First-principles data

SrMo0.75Ru0.25O3 [P4/mmm], random alloy by r²SCAN+U => volume 12.7 Å³/atom
Cd$_{2}$IBr$_{3}$ [C2/m] by r²SCAN+rVV10 => volume 30.8 Å³/atom
W0.744Te0.256S2 [R3m], random alloy by r²SCAN+rVV10 => volume 20.0 Å³/atom
BaZr$_{0.5}$Bi$_{0.5}$O$_{3}$ [Pm-3m], substitutionally disordered alloy by DFT-r2SCAN => volume 15.7 Å³/atom
CoGa2S4 [I-4] by DFT-r2SCAN => volume 20.7 Å³/atom
Ti$_{0.5}$Cr$_{1.5}$GeC [P6$_{3}$/mmc], substitutionally disordered alloy by DFT-r2SCAN => volume 12.2 Å³/atom
brookite titanium dioxide [Pbca] by DFT-r2SCAN => volume 10.7 Å³/atom; vs lab value: volume 10.72 Å³/atom (diffraction)
Cs10PdP4S16 [P42/mmc] by r²SCAN+rVV10 => volume 31.9 Å³/atom
Bi$_{0.5}$Eu$_{0.5}$VO$_{4}$ [I4$_{1}$/amd], substitutionally disordered alloy by DFT-r2SCAN => volume 14.1 Å³/atom
fluorite-type Sn$_{2}$Pt [Fm-3m] by DFT-r2SCAN => volume 22.7 Å³/atom; vs lab value: volume 22.19 Å³/atom (diffraction)
MoS$_{1.5}$Te$_{0.5}$ [P6$_{3}$/mmc], substitutionally disordered alloy by r²SCAN+rVV10 => volume 20.4 Å³/atom
Cu$_{2}$ThSi$_{2}$ [I4/mmm] by DFT-r2SCAN => volume 16.5 Å³/atom
MnCo$_{0.75}$Ni$_{0.25}$Si [Pnma], substitutionally disordered alloy by DFT-r2SCAN => volume 12.0 Å³/atom
PtCu$_{2.25}$Fe$_{0.75}$ [Pm-3m], substitutionally disordered alloy by DFT-r2SCAN => volume 12.7 Å³/atom
GaSe0.5S0.5 [P63/mmc], random alloy by r²SCAN+rVV10 => volume 23.1 Å³/atom
Zr$_{4}$CN [I4$_{1}$md] by DFT-r2SCAN => volume 16.6 Å³/atom
pyroxmangite (manganese metasilicate) by r²SCAN+U => volume 11.6 Å³/atom; vs lab value: volume 11.60 Å³/atom (diffraction)
TaMoS4 [Cm] by r²SCAN+rVV10 => volume 18.7 Å³/atom
mackinawite (iron(II) sulfide) by r²SCAN+rVV10 => volume 18.4 Å³/atom; vs lab value: volume 16.98 Å³/atom (diffraction)
Ca2CuZn2P3 [P63/mmc] by DFT-r2SCAN => volume 18.7 Å³/atom; vs lab value: volume 19.04 Å³/atom (diffraction)
CuHfGe$_{2}$ [P4/nmm] by DFT-r2SCAN => volume 16.1 Å³/atom
Ga$_{3}$Sr$_{3}$SbSi$_{2}$O$_{14}$ [P321] by DFT-r2SCAN => volume 13.2 Å³/atom
Ba$_{2}$Si$_{3}$O$_{8}$ (dibarium trisilicate) [P2$_{1}$] by DFT-r2SCAN => volume 15.7 Å³/atom; vs lab value: volume 15.67 Å³/atom (diffraction)
CuAl$_{0.5}$Fe$_{0.5}$S$_{2}$ [I-42d], substitutionally disordered alloy by DFT-r2SCAN => volume 18.3 Å³/atom
Sn0.758Si0.242Se2 [P-3m1], random alloy by r²SCAN+rVV10 => volume 25.3 Å³/atom
Zr$_{3}$AlN$_{2}$ [P6$_{3}$/mmc] by DFT-r2SCAN => volume 14.9 Å³/atom
Ge$_{0.625}$Fe$_{0.375}$Se$_{2}$ [I-42d], substitutionally disordered alloy by r²SCAN+rVV10 => volume 25.2 Å³/atom
Sb$_{1.75}$Y$_{0.25}$S$_{3}$ [Pnma], substitutionally disordered alloy by r²SCAN+rVV10 => volume 24.3 Å³/atom
Zn$_{0.25}$Fe$_{0.75}$Cr$_{2}$O$_{4}$ [Fd-3m], substitutionally disordered alloy by r²SCAN+U => volume 10.5 Å³/atom
CrTeBr [P3m1] by r²SCAN+rVV10 => volume 26.6 Å³/atom
InNi$_{2}$SbO$_{6}$ [R3] by r²SCAN+U => volume 11.1 Å³/atom
MoLuO$_{4}$ [C2/c] by r²SCAN+U => volume 11.7 Å³/atom